Calculated properties

Ti2FeCo2Ga in #63
functional: SevenNet-0 (machine-learned potential)
E_f: -0.45 eV per atom

Hf2ZrS6 in #12
functional: PET-OMAD-S+D3(BJ) (machine-learned potential)
lowest optical-branch frequency at the BZ center (negative for an imaginary mode): 58.76 cm^-1

GaTe in #160, two-dimensional (2D) nanosheet, 2-layer slab
functional: LDA
remark: doubtful
E_vac − E_CBM: 4.21 eV

4H-SnS2, two-dimensional (2D) nanosheet, 2-layer slab
functional: HSEsol
valence band maximum below the vacuum level: 7.33 eV
experiment: SnS2 (P-3m1): ionisation energy = 6.44 eV (single crystal, 300 K, slight surface contamination, possible band bending, XPS)

HfZrPtS6, two-dimensional (2D) nanosheet
functional: LDA
valence band maximum below the vacuum level: 6.36 eV

Mn2SiGe(100) surface in #4, t_film = 9.2 Å
functional: r²SCAN
remark: doubtful
work function Φ: 4.43 eV

CoPtSi4 in R-3m, (11-20) surface, 5.9 Å film
functional: r²SCAN
density of states within about 0.2 eV of the Fermi energy: 0.422 states/eV per atom

Zr4WC5 in R-3m, neutral Zr vacancy (site 2 of 2), 30-atom cell
functional: WC
density of states within about 0.4 eV of the Fermi energy: 0.395 states/eV per atom

rock-salt LiCl(110) surface, t_film = 7.2 Å
functional: r²SCAN
valence band maximum below the vacuum level: 7.14 eV

NbWMo2S8 in Pmm2, neutral Mo vacancy (site 1 of 2), 24-atom cell
functional: rev-vdW-DF2
remark: doubtful: the cell, or its vacuum, may be too small for this result
density of states within about 0.4 eV of the Fermi energy: 0.183 states/eV per atom

Bi2Sb2SeSTe4, two-dimensional (2D) nanosheet
functional: RPBE+D3
remark: doubtful
valence band maximum below the vacuum level: 5.67 eV

Sb4Se3Te3, S dopant on a Se site (6-fold site) in a sheet, substitution level 1/6
functional: revTPSS
valence band maximum below the vacuum level: 5.23 eV

alpha-quartz SiO2
functional: GGA-PBE
lattice parameter a: 5.029 Å
cell parameter along the c axis: 5.518 Å
crystallographic density Dx: 2.476 g/cm3
⟨dNN⟩: 1.625 Å
mean bond length at the Si site for 4-fold coordination: 1.627 Å
experiment: a = 4.913 Å (low quartz (α-quartz)), density = 2.7 g/cm³ (quartz, 298 K)

bcc Ta
functional: PET-OMat-S (machine-learned potential)
atomic volume: 18.2 Å³/atom
experiment: volume = 18.01 Å³/atom (diffraction)

Pb2HfTiO6 in #38, neutral Hf on the Pb site, supercell size: 30 atoms, reference: pure elements
functional: SevenNet-l3i5+D3(BJ) (machine-learned potential)
formation energy: -2.34 eV

WTi3Si2Ge2 in #6, As dopant on a Si site (next to 6 Si, 5 Ti and 1 W), substitution level 1/8
functional: r²SCAN
density of states within about 0.4 eV of the Fermi energy: 0.548 states/eV per atom

HfTiN2 in #59
functional: GGA-PBE
atomic volume: 10.8 Å³/atom

Pt3PdGe2Si2 in #6, neutral Ge on the Pd site, 32-atom simulation cell
functional: optB88-vdW
density of states within about 0.4 eV of the Fermi energy: 0.307 states/eV per atom

WMoO6 in #31, two-dimensional (2D) nanosheet, 2-layer slab
functional: HSE06@PBE
valence band maximum below the vacuum level: 9.95 eV

ZrSnS4 in P2/m
functional: r2SCANh
calculated energy gap: 0.51 eV

Nb2CIn MAX phase in P63/mmc, W substituting for Nb, 1 in 16
functional: GGA-PBEsol
density of states within about 0.4 eV of the Fermi energy: 0.443 states/eV per atom

MoPt(100) surface in #51, t_film = 6.7 Å
functional: PET-MAD-S 1.6 (machine-learned potential)
E_surf: 2.58 J m⁻²

NiSi(010) surface in #59, t_film = 4.9 Å
functional: LDA
work function Φ: 4.87 eV
experiment: NiSi (Pnma): work function = 4.82 eV

theta-Al2Cu, Ga dopant on an Al site, substitution level 1/16
functional: GGA-PBE
ΔE_sub: 0.17 eV